C5H22B11NSn (P-1): calculated and measured properties

### Volume
| source | value | notes |
|---|---|---|
| measured | 9.29 Å³/atom | 150 K, diffraction |
| r²SCAN+rVV10 | 8.79 Å³/atom | calculated |